Simulation summary

Compound & Symmetry & Case & experiment & Theory & Remark & Result \\
\hline
ordered In$_{0.5}$Ga$_{0.5}$S & I222 & - & - & GGA-PBE & doubtful: the gap is so narrow that the bands may be inverted & hole mass (harmonic mean over directions) 0.563 m_e \\
rock-salt hafnium carbide & Fm$\bar{3}$m & -1% biaxial strain in the (001) plane & - & r²SCAN & - & theoretical band gap 0.00 eV \\
Al$_{2}$CS & R3m & +0.5% uniaxial strain along [1-100] & - & HSE06@PBE & - & theoretical smallest direct gap 2.752 eV \\
orthorhombic silicon disulfide & - & +1.6% biaxial strain in the (001) plane & unstrained SiS2 (Ibam): volume 24.96 Å³/atom (diffraction) & r²SCAN+D4 & - & volume 25.4 Å³/atom \\
Gd2Ni5B4 & C2/m & - & - & PBE+U & - & largest spin moment on one atom 6.910 μB \\
Hf2ZrSiS8 & Pmm2 & at 4.5 GPa & - & GGA-PBEsol & - & theoretical smallest direct gap 0.362 eV \\
Al4 Ca1 Ge4 Lu1 & P2/m, no. 10 & - & - & SevenNet-0 (machine-learned potential) & - & shear modulus (Hill average) 11.06 GPa; Young's modulus (Hill average) 31.27 GPa \\
NaCuHgTe2 & P-4m2 & - & - & PET-OMat-S (machine-learned potential) & - & energy of formation -0.20 eV/atom \\
PtAgPb & Imma & +0.75% shear strain between [010] and [100] & - & LDA & - & mean distance to the nearest neighbour 2.801 Å; shortest distance from Pb to its first shell of neighbours 3.005 Å; longest distance from Pb to its first shell of neighbours 3.452 Å \\
niobium tetratelluride & P4/mcc & - & - & GGA-PBEsol & - & shear modulus (Hill average) 21.19 GPa; Young's modulus (Hill average) 53.89 GPa; elastic constant C11 87.30 GPa; elastic constant C12 19.69 GPa; elastic constant C13 14.70 GPa; elastic constant C33 81.10 GPa \\
TiRu$_{3}$Al$_{6}$ & Amm2 & - & - & r²SCAN+rVV10 & doubtful: it includes the strain energy of another functional's geometry & energy of formation -0.60 eV/atom \\
divanadium hydride & C222 & - & - & r²SCAN & - & lattice constant a 3.075 Å; lattice constant b 4.352 Å; lattice constant c 4.356 Å; density 5.861 g/cm³; mean distance to the nearest neighbour 1.778 Å; shortest distance from V to its first shell of neighbours 1.778 Å \\
Co$_{2}$Al$_{6}$B$_{4}$O$_{17}$ & Cm & - & - & PBE+U & - & lattice constant a 14.99 Å; lattice constant b 5.707 Å; lattice constant c 10.75 Å; β of the conventional cell 134.2 ° \\
Si2GeSn & P-4m2 & +1.5% biaxial strain in the (001) plane & - & GGA-PBE & - & volume 25.4 Å³/atom \\
ZrMo3Se3Te5 & Pm & +2.25% biaxial strain in the (001) plane, other dimensions held & - & r²SCAN & - & density of states within about 0.4 eV of the Fermi level 0.466 states/eV per atom \\
beta-tin nitride & - & -1% uniaxial strain along [0001] & - & CHGNet 0.3.0 (machine-learned potential) & - & volume 17.4 Å³/atom \\
D022 titanium trialuminide & I4/mmm & +1.5% biaxial strain in the (001) plane & - & EAM (force field) & doubtful: it relaxed to a cell whose proportions differ from the given one's by over 8% & energy relative to the unstrained cell 3.320 meV/atom; mean in-plane stress, positive in tension 2.036 GPa \\
MgFeO$_{2}$ & R$\bar{3}$m & - & - & PET-OMat-S (machine-learned potential) & - & elastic constant C11 238.0 GPa; elastic constant C12 106.2 GPa; elastic constant C13 87.90 GPa; elastic constant C33 277.5 GPa; elastic constant C44 -34.99 GPa \\
Ba$_{2}$Ag$_{2}$CTe & P$\bar{6}$m2 & - & - & revPBE+D3(BJ) & - & lowest optical phonon at the zone centre (negative if imaginary) -44.43 cm⁻¹ \\
B$_{2}$AlN$_{3}$ & Imm2 & - & - & GGA-PBEsol & - & shear modulus (Hill average) 216.7 GPa; Young's modulus (Hill average) 524.6 GPa; Poisson's ratio (Hill average) 0.210; Vickers hardness (empirical estimate) 32.72 GPa; longitudinal speed of sound in a polycrystal 13.07 km/s \\
Pb2HfSnO6 & P4/mmm & - & - & GGA-PBEsol & - & theoretical band gap 2.20 eV \\
NbMo$_{3}$S$_{8}$ & Pmm2 & +4.5% uniaxial strain along [001], other dimensions held & - & GFN1-xTB (tight binding) & doubtful: it relaxed to a cell whose proportions differ from the given one's by over 8% & density of states within about 0.4 eV of the Fermi level 0.326 states/eV per atom; energy relative to the unstrained cell 14.26 meV/atom; uniaxial stress, positive in tension 5.428 GPa \\
TaVWN$_{3}$ & Amm2 & at 6 GPa & - & LDA & - & theoretical band gap 0.00 eV \\
L12 VPt$_{3}$ & - & - & - & r²SCAN & doubtful & mean Fermi velocity 3.121 10⁵ m/s \\
CoNi$_{6}$Al & P4/mmm & - & - & GGA-PBEsol & - & energy of formation -0.20 eV/atom \\
iridium(III) oxide & Pnma & - & - & GGA-PBE & - & volume 14.8 Å³/atom \\
NbMoAs$_{2}$ & P$\bar{6}$m2 & +3.6% shear strain between [1-100] and [11-20] & - & AM05 & - & density of states within about 0.2 eV of the Fermi level 0.699 states/eV per atom; energy relative to the unstrained cell 4.528 meV/atom; shear stress 2.417 GPa \\
marcasite-type RuSb2 & Pnnm & +2.4% biaxial strain in the (001) plane & - & PET-MAD-S 1.6+D3(BJ) (machine-learned potential) & - & energy relative to the unstrained cell 24.47 meV/atom; mean in-plane stress, positive in tension 7.293 GPa \\
GeBi2Te4 & - & sheet & - & GGA-PBE & - & mean electron mass 0.09 m_e \\
L11 NiCu & R$\bar{3}$m & - & - & GGA-PBEsol & - & mean Fermi velocity 3.507 10⁵ m/s; energy relative to the P4/nmm structure -5.60 meV/atom \\
AlGaNP & Pm & +0.75% shear strain between [001] and [100] & - & GGA-PBE & without LO-TO splitting & top optical phonon 656 cm-1 \\
Na$_{2}$La$_{2}$Si$_{3}$O$_{10}$ & I4/mmm & -1.6% biaxial strain in the (001) plane & - & GGA-PBEsol & - & mean electron mass 1.23 m_e \\